{"compound": "Cs3RbLi2P2", "space_group": "#6", "system": "ε = +3% along [100], all other strain components zero", "method": "r2SCAN", "remark": "without LO-TO splitting", "highest zone-center phonon [cm-1]": 495}
{"compound": "Ba2ZnO2I2", "space_group": "#12", "method": "PET-MAD-S 1.6 (machine-learned potential)", "remark": "without LO-TO splitting", "highest zone-center phonon [cm-1]": 655}
{"compound": "AgRhF4", "space_group": "Cmmm", "method": "HSE06+D3(BJ)", "remark": "without LO-TO splitting", "highest zone-center phonon [cm-1]": 562}
{"compound": "ordered Mo0.75W0.25N", "space_group": "#187", "system": "+1.6% [11-20] uniaxial strain", "method": "PET-OMat-S (machine-learned potential)", "remark": "without LO-TO splitting", "highest zone-center phonon [cm-1]": 593}
{"compound": "MgYZnGa", "space_group": "F-43m", "system": "on the lattice of MgYAuGa", "method": "BEEF-vdW", "remark": "without LO-TO splitting", "highest zone-center phonon [cm-1]": 202}
{"compound": "SrCO3", "space_group": "#160", "method": "SevenNet-0 (machine-learned potential)", "remark": "without LO-TO splitting", "highest zone-center phonon [cm-1]": 1379, "experiment": "SrCO3 (Pnma): highest zone-centre phonon 1546 cm⁻¹ (298 K, Raman spectroscopy)"}
{"compound": "chalcopyrite AgAlTe2", "method": "PET-MAD-S 1.6 (machine-learned potential)", "remark": "without LO-TO splitting", "highest zone-center phonon [cm-1]": 307}
{"compound": "KSnH", "space_group": "P21/m", "method": "r2SCAN", "remark": "without LO-TO splitting", "highest zone-center phonon [cm-1]": 1518}
{"compound": "AgZr3", "space_group": "#139", "method": "HSE06", "remark": "without LO-TO splitting", "highest zone-center phonon [cm-1]": 190}
{"compound": "LaZn3In", "space_group": "#107", "method": "optB88-vdW", "remark": "without LO-TO splitting", "highest zone-center phonon [cm-1]": 235}
{"compound": "Pd3Ag", "space_group": "Pm-3m", "system": "-2.25% biaxial strain in the (001) plane", "method": "r2SCAN", "remark": "without LO-TO splitting", "highest zone-center phonon [cm-1]": 220}
{"compound": "Ga5N3As2", "space_group": "#160", "system": "lattice parameters set to Ga5N3P2 values", "method": "PET-OMat-S (machine-learned potential)", "remark": "without LO-TO splitting", "highest zone-center phonon [cm-1]": 643}